Computed values

tetragonal BaCdPF (#129)
functional: DFT-HSE06
computed lowest direct bandgap: 1.86 eV
computed band gap including spin-orbit coupling: 1.83 eV

Zn5Se4S (R3m)
functional: DFT-HSE06
computed lowest direct bandgap: 2.46 eV
computed band gap including spin-orbit coupling: 2.32 eV
experiment: ZnS0.2Se0.8 (P63mc): band gap 2.84 eV (nanostructure, UV-vis absorption edge)

pyrochlore Y2Ti2O7 (Fd-3m)
functional: DFT-HSE06
computed lowest direct bandgap: 4.52 eV
computed band gap including spin-orbit coupling: 4.50 eV

orthorhombic indium monosulfide (#58)
functional: DFT-HSE06
computed lowest direct bandgap: 2.55 eV
computed band gap including spin-orbit coupling: 2.20 eV
experiment: smallest direct gap 2.58 eV (orthorhombic, single crystal, 10 K, optical absorption), band gap 2.11 eV (orthorhombic, single crystal, 10 K, optical absorption)